Crystal; Space group; Case; Theory; Remark; Result; experiment
Al7Cu; Fm-3m, No. 225; -; r2SCAN; -; "ρ 3.431 g/cm^3; ⟨dNN⟩ 2.785 Å; a-axis lattice constant 7.876 Å; mean Cu-site bond distance (CN = 12) 2.785 Å"; -
BaSb2O6; Pbam, No. 55; -; HSE06; -; "ρ 6.467 g/cm^3; ⟨dNN⟩ 2.042 Å; a-axis lattice constant 6.069 Å; b lattice parameter 10.33 Å; cell parameter along the c axis 3.906 Å; mean Sb-site bond distance (CN = 6) 1.983 Å"; -
TiZrPt2S4Se4; C2/m, No. 12; -; r²SCAN+D3(BJ); -; "ρ 6.400 g/cm^3; ⟨dNN⟩ 2.471 Å; a-axis lattice constant 11.68 Å; b lattice parameter 7.234 Å; cell parameter along the c axis 8.279 Å; lattice angle β of the conventional cell 133.8 degrees"; -
Cs4TeSe; P4/mmm; -; HSE06; -; "ρ 3.714 g/cm^3; ⟨dNN⟩ 3.731 Å; a-axis lattice constant 6.143 Å; cell parameter along the c axis 8.745 Å; mean Cs-site bond distance (CN = 10) 4.121 Å"; -
GaIn3P4; P-4m2, No. 115; -; r2SCAN; -; "ρ 4.594 g/cm^3; ⟨dNN⟩ 2.493 Å; a-axis lattice constant 4.089 Å; cell parameter along the c axis 11.63 Å; mean P-site bond distance (CN = 4) 2.510 Å"; -
Zn4BeMgTe6; P3m1, No. 156; -; r2SCAN; -; "ρ 5.165 g/cm^3; ⟨dNN⟩ 2.610 Å; a-axis lattice constant 4.306 Å; cell parameter along the c axis 21.23 Å; mean Te-site bond distance (CN = 4) 2.644 Å"; -
HgLiKSe2; I-4m2, No. 119; -; r2SCAN; -; "ρ 5.168 g/cm^3; ⟨dNN⟩ 2.868 Å; a-axis lattice constant 4.295 Å; cell parameter along the c axis 14.10 Å; mean Hg-site bond distance (CN = 4) 2.689 Å"; -
HfPt2S6; C2/m; -; r²SCAN+D3(BJ); -; "ρ 6.857 g/cm^3; ⟨dNN⟩ 2.407 Å; a-axis lattice constant 11.71 Å; b lattice parameter 3.565 Å; cell parameter along the c axis 9.856 Å; lattice angle β of the conventional cell 116.4 degrees"; -
SnHgK2Te4; I-42m, No. 121; -; PBEsol; -; "ρ 5.688 g/cm^3; ⟨dNN⟩ 3.000 Å; a-axis lattice constant 8.542 Å; cell parameter along the c axis 7.265 Å; mean K-site bond distance (CN = 10) 3.626 Å"; a = 8.58, c = 7.358 Å (tetragonal, single crystal)
CrB-type AlZr; Cmcm, No. 63; -; r2SCAN; -; "ρ 5.003 g/cm^3; ⟨dNN⟩ 2.760 Å; a-axis lattice constant 3.375 Å; b lattice parameter 10.89 Å; cell parameter along the c axis 4.268 Å; mean Al-site bond distance (CN = 9) 2.866 Å"; density 5.02 g/cm³ (X-ray density, Guinier X-ray diffraction), a = 3.353, b = 10.866, c = 4.266 Å (on the paper's own axes)
RbKS; F-43m; -; r2SCAN; -; "ρ 2.365 g/cm^3; ⟨dNN⟩ 3.293 Å; a-axis lattice constant 7.605 Å; mean S-site bond distance (CN = 8) 3.293 Å"; -
CoCu3; Pmmm, No. 47; -; PBEsol; -; "ρ 9.339 g/cm^3; ⟨dNN⟩ 2.454 Å; a-axis lattice constant 2.454 Å; b lattice parameter 3.596 Å; cell parameter along the c axis 5.028 Å; mean Cu-site bond distance (CN = 12) 2.506 Å"; -
MgCa2SbAs; Cmc2_1, No. 36; -; r2SCAN; -; "ρ 3.671 g/cm^3; ⟨dNN⟩ 2.880 Å; a-axis lattice constant 4.493 Å; b lattice parameter 17.21 Å; cell parameter along the c axis 7.044 Å; mean Sb-site bond distance (CN = 6) 3.073 Å"; -
Y2O2Te; P-3m1, No. 164; -; r2SCAN; -; "ρ 5.892 g/cm^3; ⟨dNN⟩ 2.436 Å; a-axis lattice constant 3.905 Å; cell parameter along the c axis 7.201 Å; mean O-site bond distance (CN = 4) 2.304 Å"; -
Mo2CSi; P63/mmc; -; r2SCAN; -; "ρ 7.520 g/cm^3; ⟨dNN⟩ 2.253 Å; a-axis lattice constant 3.104 Å; cell parameter along the c axis 12.28 Å; mean Mo-site bond distance (CN = 3) 2.128 Å"; -
AlAu2; Cmmm, No. 65; -; r2SCAN; -; "ρ 14.09 g/cm^3; ⟨dNN⟩ 2.735 Å; a-axis lattice constant 4.324 Å; b lattice parameter 12.88 Å; cell parameter along the c axis 3.563 Å; mean Au-site bond distance (CN = 12) 2.889 Å"; -
ZnSn2N; P6_3/mmc, No. 194; -; r2SCAN; -; "ρ 7.355 g/cm^3; ⟨dNN⟩ 2.549 Å; a-axis lattice constant 3.409 Å; cell parameter along the c axis 14.21 Å; mean Sn-site bond distance (CN = 3) 2.435 Å"; -
L12 Ir3Nb; -; under uniaxial strain of +3% in the [110] direction; r2SCAN; -; "ρ 18.45 g/cm^3; ⟨dNN⟩ 2.751 Å; shortest bond length from Ir to its first coordination sphere 2.751 Å; largest Ir–ligand distance in the first coordination shell 2.840 Å; avg. transverse strain εT -0.656 %"; unstrained Ir3Nb (L12, Pm-3m): density 18.8 g/cm³
Mg2BN2Cl; C2/c, No. 15; -; HSE06; -; "ρ 2.274 g/cm^3; ⟨dNN⟩ 1.763 Å; a-axis lattice constant 9.025 Å; b lattice parameter 6.478 Å; cell parameter along the c axis 6.535 Å; lattice angle β of the conventional cell 110.1 degrees"; Mg2BN2Cl (orthorhombic): density 2.385 g/cm³ (powder, X-ray density)
Ga4Sb3As; Cm, No. 8; -; r2SCAN; -; "ρ 5.472 g/cm^3; ⟨dNN⟩ 2.562 Å; a-axis lattice constant 15.81 Å; b lattice parameter 4.244 Å; cell parameter along the c axis 7.346 Å; lattice angle β of the conventional cell 117.7 degrees"; -
PtBaSeO6; P312, No. 149; -; r2SCAN; -; "ρ 6.475 g/cm^3; ⟨dNN⟩ 1.937 Å; a-axis lattice constant 5.087 Å; cell parameter along the c axis 5.806 Å; mean Se-site bond distance (CN = 6) 1.824 Å"; -
GaAlAg2Se2Te2; C2, No. 5; -; HSE06; -; "ρ 5.407 g/cm^3; ⟨dNN⟩ 2.545 Å; a-axis lattice constant 8.797 Å; b lattice parameter 11.52 Å; cell parameter along the c axis 6.127 Å; lattice angle β of the conventional cell 134.1 degrees"; -
YZnNiGe2; I-4m2; -; r2SCAN; -; "ρ 7.100 g/cm^3; ⟨dNN⟩ 2.561 Å; a-axis lattice constant 4.016 Å; cell parameter along the c axis 10.39 Å; mean Zn-site bond distance (CN = 4) 2.428 Å"; -
TiYO; P4/nmm, No. 129; -; r2SCAN; -; "ρ 5.495 g/cm^3; ⟨dNN⟩ 2.346 Å; a-axis lattice constant 3.414 Å; cell parameter along the c axis 7.921 Å; mean Y-site bond distance (CN = 5) 2.423 Å"; -
ZnCu2GeSe2Te2; Fmm2, No. 42; -; r2SCAN; -; "ρ 5.760 g/cm^3; ⟨dNN⟩ 2.464 Å; a-axis lattice constant 8.175 Å; b lattice parameter 8.273 Å; cell parameter along the c axis 11.56 Å; mean Zn-site bond distance (CN = 4) 2.577 Å"; -
SrH4O2Cl2; C2/m, No. 12; -; PBEsol; doubtful; "ρ 2.095 g/cm^3; a-axis lattice constant 7.998 Å; b lattice parameter 9.157 Å; lattice angle β of the conventional cell 104.9 degrees"; SrH4O2Cl2 (C2/c): density 2.6715 g/cm³ (298 K)
Mg3HfTi2Ir3Ga3; Imm2; -; HSE06; -; "ρ 10.26 g/cm^3; ⟨dNN⟩ 2.668 Å; a-axis lattice constant 4.420 Å; b lattice parameter 13.24 Å; cell parameter along the c axis 6.267 Å; average distance between Ti and its 8 nearest neighbours 2.677 Å"; -
Au3VS2Te2; Cmm2; -; r2SCAN; -; "ρ 7.298 g/cm^3; ⟨dNN⟩ 2.427 Å; a-axis lattice constant 8.241 Å; b lattice parameter 8.847 Å; cell parameter along the c axis 5.999 Å; mean Au-site bond distance (CN = 6) 2.723 Å"; -
Ca4P2IBr; P2/m; -; r2SCAN; -; "ρ 3.124 g/cm^3; ⟨dNN⟩ 2.949 Å; a-axis lattice constant 7.384 Å; b lattice parameter 4.266 Å; cell parameter along the c axis 7.649 Å; lattice angle β of the conventional cell 108.8 degrees"; -
Pb2Ba2SbSe2Br; I4/mmm, No. 139; -; r2SCAN; -; "ρ 6.025 g/cm^3; ⟨dNN⟩ 3.170 Å; a-axis lattice constant 6.643 Å; cell parameter along the c axis 13.10 Å; average distance between Ba and its 6 nearest neighbours 3.306 Å; average distance between Pb and its 6 nearest neighbours 3.315 Å"; -
AuFr2Cl5; P4/mmm, No. 123; -; PBEsol; -; "ρ 5.049 g/cm^3; ⟨dNN⟩ 2.719 Å; a-axis lattice constant 7.130 Å; cell parameter along the c axis 5.307 Å; mean Au-site bond distance (CN = 6) 2.480 Å"; -
Mg2ZnCaO4; Pmm2, No. 25; -; r2SCAN; -; "ρ 4.291 g/cm^3; ⟨dNN⟩ 2.130 Å; a-axis lattice constant 3.073 Å; b lattice parameter 4.424 Å; cell parameter along the c axis 6.208 Å; average distance between Ca and its 6 nearest neighbours 2.266 Å"; -